MgNi2O3 (space group Immm)
functional: r2SCAN
largest on-site spin moment: 1.610 μB

RhCd2 (space group P4/mmm)
functional: PBEsol
elastic Debye temperature θ_D: 278.1 K

Pb3WO5BrCl (space group Cmcm), biaxially strained by -2% in the (010) plane
functional: r2SCAN
longest Br–neighbour distance in the first coordination sphere: 3.135 Å
out-of-plane strain ε_⊥ for the (010) orientation: 2.980 %

Ba2OCl2 (space group Cmmm)
functional: SevenNet-0+D3(BJ) (machine-learned potential)
average volume per atom: 28 A^3/atom

Sr2AgO6I (space group Fm-3m)
functional: PBEsol
remark: doubtful
modulus of rigidity (Hill average): 23.47 GPa
Young's modulus (Voigt–Reuss–Hill average): 65.78 GPa
elastic stiffness constant C11: 170.2 GPa
elastic stiffness constant C12: 82.14 GPa
elastic stiffness constant C44: 14.97 GPa
ν_VRH: 0.402

CdI2-type hafnium disulfide, biaxially strained by +1% in the (0001) plane
functional: PBE+D3(BJ)
out-of-plane strain ε_⊥ for the (0001) orientation: -0.406 %

TaSi5Ge6 (space group C2)
functional: PBEsol
D_calc: 4.759 g/cm3
mean distance to the closest neighbouring atom: 2.413 Å
cell length a: 12.54 Å
unit-cell edge length b: 5.640 Å
c-axis length: 7.879 Å
angle between the a and c axes of the conventional cell: 108.5 degrees

SiO2 (space group P1), -3.6% biaxial strain in the (001) plane
functional: PBEsol
cell length a: 4.761 Å
unit-cell edge length b: 6.857 Å
c-axis length: 7.286 Å
D_calc: 2.027 g/cm3
mean distance to the closest neighbouring atom: 1.618 Å
shortest Si nearest-neighbour distance: 1.606 Å
expt.: unstrained SiO2 (α-tridymite, triclinic (pseudo-orthorhombic), P1): density 2.281 g/cm³

Sb2IrCoO6 (space group P4mm)
functional: LDA
remark: doubtful: it includes the strain energy of another functional's geometry
enthalpy of formation: -1.1 eV/atom

RhCo11 (space group Pmm2)
functional: PBEsol
cell length a: 2.495 Å
unit-cell edge length b: 11.98 Å
c-axis length: 4.288 Å
D_calc: 9.732 g/cm3
mean distance to the closest neighbouring atom: 2.431 Å
shortest Rh nearest-neighbour distance: 2.471 Å

Ge3Si5 (space group Pmm2), biaxially strained by +1% in the (001) plane
functional: PET-OMat-S (machine-learned potential)
remark: without LO-TO splitting
maximum zone-center phonon frequency (no LO-TO splitting): 472 cm^-1

W2MoSi6 (space group C222), +1.6% uniaxial strain along [100]
functional: PET-OMAD-S (machine-learned potential)
energy difference ΔE with respect to the unstrained lattice: 3.510 meV atom⁻¹
uniaxial stress (tension positive): 5.219 GPa

TiGeO4 (space group P-4m2)
functional: MS2
average volume per atom: 10 A^3/atom

BaSrNb2O6 (space group Fm-3m)
functional: r2SCAN
D(E) averaged from about 0.2 eV below to about 0.2 eV above E_F: 0.256 states/eV per atom
modulus of rigidity (Hill average): 93.10 GPa
Young's modulus (Voigt–Reuss–Hill average): 239.6 GPa
elastic stiffness constant C11: 352.5 GPa
elastic stiffness constant C12: 104.5 GPa
elastic stiffness constant C44: 76.74 GPa

V3B4 (space group Immm), +2% biaxial strain in the (010) plane, other dimensions held
functional: PET-MAD-S 1.6 (machine-learned potential)
energy difference ΔE with respect to the unstrained lattice: 13.63 meV atom⁻¹
avg. in-plane stress (+ = tension): 12.47 GPa

InB5As6 (space group Cm)
functional: PW91
remark: doubtful: it includes the strain energy of another functional's geometry
enthalpy of formation: 0.1 eV/atom

InGa3SeS3 (space group P3m1)
functional: PBE+D3(BJ)
electron band mass: 0.16 m_e

MgCdTe2 (space group R3m), biaxially strained by -3% in the (0001) plane
functional: GLLB-SC
direction-averaged hole mass m_h (harmonic mean): 0.316 m_e

LiCoPO4 (space group Pnma), +1.5% uniaxial strain along [010]
functional: PBE
total magnetic moment per atom: 0.4 μ_B/atom
expt.: unstrained LiCoPO4 (olivine, orthorhombic, Pnma): saturation moment per atom 0.5143 μB (along b, pulsed-field magnetization)

Ba2NbSnO6 (space group P4/mmm), biaxially strained by -0.8% in the (110) plane
functional: PBE
out-of-plane strain ε_⊥ for the (110) orientation: 0.475 %

MgLa6In (space group P4/mmm)
functional: PBE
D(E) averaged from about 0.2 eV below to about 0.2 eV above E_F: 1.273 states/eV per atom

TaTi2RuSi4 (space group Pmmm)
functional: PBEsol
theoretical bandgap energy: 0.0 eV

Sc2InGaO6 (space group P-3m1), +3% strain applied along the [11-20] axis
functional: PBE
average volume per atom: 13 A^3/atom

Sn5SeTe4 (space group C2/m)
functional: rSCAN
remark: doubtful: it includes the strain energy of another functional's geometry
enthalpy of formation: -0.3 eV/atom

NbMnSi (space group P-62m)
functional: MACE-MPA-0 (machine-learned potential)
enthalpy of formation: -0.6 eV/atom

Ge3C (space group P3m1)
functional: GFN1-xTB (tight binding)
min. optical phonon freq. at Γ (imag. as negative): 42.43 cm^-1

TiMoRu2 (space group P4/mmm)
functional: LAK
D(E) averaged from about 0.2 eV below to about 0.2 eV above E_F: 0.640 states/eV per atom
mean carrier speed at the Fermi energy: 4.897 10⁵ m/s

NaSn2 (space group Fd-3m)
functional: SevenNet-0 (machine-learned potential)
enthalpy of formation: 0.0 eV/atom
expt.: NaSn2 (phase not stated): formation enthalpy -0.289 eV/atom (298 K)

Sr2Hf7O16 (space group R-3), biaxially strained by -0.75% in the (0001) plane
functional: PBE
average volume per atom: 13 A^3/atom

TaSi2 (space group P6/mmm)
functional: r2SCAN
D_calc: 9.069 g/cm3
mean distance to the closest neighbouring atom: 2.557 Å
cell length a: 4.365 Å
c-axis length: 2.631 Å
shortest Ta–X distance (X any atom): 2.631 Å
expt.: TaSi2 (P6222): density 9.1 g/cm³ (ceramic, 298 K)

Cd3Zn3S5Se (space group P3m1), +3% strain applied along the [11-20] axis
functional: LDA
theoretical lowest direct band-gap energy E_dir: 0.957 eV

Sc2SeTe2, 2D form
functional: AM05
theoretical bandgap energy: 0.7 eV